DFT results

Ge3Si2C (space group I-4m2), at a pressure of 10 GPa; DFT (r2SCAN); average volume per atom: 16.6 Å3/atom
Rh2Zn4GeSi (space group P-6m2); r2SCAN+D3(BJ); average volume per atom: 14.6 Å3/atom
CdTe (space group P42/mnm); DFT (r2SCAN); average volume per atom: 37.1 Å3/atom; vs measured: CdTe (F-43m): volume 34.01 Å³/atom (diffraction)
ZrRh3 (space group R-3m); PET-OMat-S (machine-learned potential); average volume per atom: 15.4 Å3/atom; vs measured: ZrRh3 (Pm-3m): volume 14.68 Å³/atom (diffraction)
SrSnO3 (space group R-3c); DFT-LDA; average volume per atom: 13.0 Å3/atom; vs measured: SrSnO3 (Pnma): volume 13.07 Å³/atom (diffraction)
TiNbSe4 (space group P2/m); rVV10; average volume per atom: 22.6 Å3/atom
LuCo2Ge2 (space group Fmmm); DFT (r2SCAN); average volume per atom: 15.0 Å3/atom
BeSe (space group P-3m1); GFN1-xTB (tight binding); average volume per atom: 19.2 Å3/atom
TiRhGe (space group P63/mmc); r2SCAN+D3(BJ); average volume per atom: 14.4 Å3/atom
La2Co4Bi3As (space group Amm2); DFT (r2SCAN); average volume per atom: 21.9 Å3/atom
TiNb2Si6 (space group C222); DFT (r2SCAN); average volume per atom: 14.4 Å3/atom
Fe3GeAl2 (space group P4/mmm); hybrid DFT (HSE06) (remark: doubtful: the cell isn't fully relaxed); average volume per atom: 13.0 Å3/atom
MgScZn2 (space group Fm-3m); hybrid DFT (HSE06); average volume per atom: 17.9 Å3/atom
YBi3O2S4 (space group Cm); DFT (r2SCAN); average volume per atom: 21.2 Å3/atom
SnPbGe2 (space group P3m1); DFT (PBEsol); average volume per atom: 30.1 Å3/atom
SnWS4 (space group P-6m2); r2SCAN+D3(BJ); average volume per atom: 20.2 Å3/atom
NbW4Mo (space group C2/m); DFT (r2SCAN); average volume per atom: 16.1 Å3/atom
Cs5AuO2Te (space group P4/mmm); SevenNet-l3i5 (machine-learned potential); average volume per atom: 40.5 Å3/atom
SrMg2P2O8 (space group P-3); optB88-vdW; average volume per atom: 14.4 Å3/atom
Y3CuGa2Al3 (space group P-62m); DFT (PBEsol); average volume per atom: 19.3 Å3/atom
Zr3Ir2PdAl3 (space group P-62m); HSEsol; average volume per atom: 17.0 Å3/atom
PbAsO2I (space group Cmcm); DFT (r2SCAN); average volume per atom: 21.1 Å3/atom
YO2 (space group Amm2); MACE-MPA-0 (machine-learned potential); average volume per atom: 13.2 Å3/atom; vs measured: YO2 (P21/c): volume 17.16 Å³/atom (diffraction)
TiSnO4 (space group I-4m2), (001) biaxial strain, ε = +1.5%; DFT-LDA; average volume per atom: 12.4 Å3/atom